Crystal	Symmetry	Case	Theory	V/N [Å^3/atom]	expt.
HoCo3B2	P6/mmm	-	DFT-r2SCAN	10.6	volume 10.99 Å³/atom (diffraction)
MnZr2	I4/mmm	-	MACE-MPA-0 (machine-learned potential)	18.6	-
Fr4Mg2Se3O	Cm	-	DFT-PBEsol	34.4	-
Ag2CoLa4	C2/m	under an applied pressure of 6 GPa	DFT-PBEsol	23.1	-